Substitutional Au on the Cu site in CuSnO2 in P4mm (1 out of 8) was studied in PBE+D3(BJ), where its substitution energy E_sub equals 1.39 eV.

Within DFT (PBEsol), KLaSiCO6 in Pmn2_1 (remark: doubtful: the cell and its end members may not have kept one structure) is found to have a mixing energy relative to KLaC2O6 and KLaSi2O6 in the Pmn21 structure of 10.04 meV per atom.

Within DFT (PBEsol), a (11-20)-oriented GaAlN2 surface in P3m1 (9.4 Å slab) is found to have an ionization potential of 5.80 eV.

In2GaAs2Sb in Cm was studied in DFT (PBEsol), where its lowest Γ-point phonon frequency excluding acoustic modes (imaginary reported as negative) equals 42.45 cm⁻¹.

Ca3MnO4 in C2/m was studied in DFT (PBEsol), where its theoretical E_gap equals 1.04 eV.

Neutral Pt on the Ni site (next to 4 Fe and 8 Ni) in FePtNi6 in P4/mmm (pure-element reservoirs, 32-atom supercell) was studied in PET-OMat-S (machine-learned potential), where its formation energy equals -0.24 eV.

A neutral Xe interstitial in Ge3Si5 in Pm (32-atom cell, Ge-rich growth conditions) was studied in WC (remark: doubtful: it includes the strain energy of another functional's geometry), where its formation energy equals 6.25 eV.

The (11-20) surface plane of ZnSnN2 (zinc tin nitride) in P3m1 (6.8 Å slab) was studied in hybrid DFT (HSE06), where its theoretical E_gap equals 0.78 eV.

Within PBE+D3(BJ), Be2CdZnSe4 in Cm is found to have a formation energy from the elements of -0.64 eV/atom.

Within DFT (PBE), a (11-20)-oriented Ge3Si surface in R3m (hydrogen-terminated film, 4.0 Å thick) is found to have an ionization potential of 4.83 eV.

Within optB88-vdW, In2Ga2As2SbP in Pm is found to have a formation energy from the elements of -0.22 eV/atom.

Substitutional Sb on the Se site in AgAlSSe in R3m (ε_biaxial = +3%, strain plane (0001) in the ordered-cell basis, doping level 1/7) was studied in DFT (PBE), where its a-axis length equals 4.208 Å, its length of lattice vector c equals 19.82 Å, its mean distance between the dopant and its 4 nearest neighbours equals 2.717 Å and its relative change in volume per atom equals 1.329 %.

Within HSEsol, substitutional Hg on the Al site in GaAlO3 in R32 (1 out of 8) is found to have a theoretical largest gap near EF of 3.780 eV, a theoretical E_LUMO − E_HOMO of 0.000 eV, a cell spin magnetic moment of 1 μB and a max. atomic spin moment ms of 0.189 μB. Experiment gives GaAlO3 (alloy, R-3c) a band gap of 6.45 eV (film, XPS energy-loss onset).

A free-standing 2D crystal of AsPTe3 in C2/m (layer count 3) was studied in optB86b-vdW, where its conduction-band effective mass equals 0.08 m₀.

Within DFT (PBEsol), TaNbAsP in Imm2 is found to have a volume of 16.3 Å³ per atom.

Within DFT (PBEsol), a neutral vacancy on the Ga sublattice in a sheet of InGaSe2 (pure-element reservoirs, 48-atom supercell) is found to have a formation energy of 2.37 eV.